formula & symmetry & theory & cell volume per atom [Å^3/atom] & measured \\
\hline
LaYIn6 & P4/mmm & r2SCAN meta-GGA & 25.8 & - \\
In3GaSb4 & P-43m & r2SCAN+rVV10 & 33.0 & - \\
Ca2Cl3F & C2/m & r2SCAN+rVV10 & 22.9 & - \\
AlSiCN & P3m1 & r2SCANh & 10.3 & - \\
La2Sn3 & P-1 & r2SCAN meta-GGA & 30.2 & - \\
Na8Li9Fe4O16 & P1 & r2SCAN+U & 11.3 & - \\
Ba8Sr8PbTi15O48 & Imm2 & r2SCANh & 12.5 & - \\
YZr2Ga & P4/mmm & r2SCAN meta-GGA & 22.1 & - \\
α-BaZr(PO4)2 & - & r2SCAN+rVV10 & 14.7 & - \\
ilmenite-type ZnSnO3 & R-3 & r2SCAN meta-GGA & 11.4 & - \\
cubic LaOF & F-43m & HSE06 hybrid DFT & 15.7 & LaOF (R-3m): volume 15.96 Å³/atom (diffraction) \\
CrSiSe3 & R-3 & r2SCAN+rVV10 & 22.0 & - \\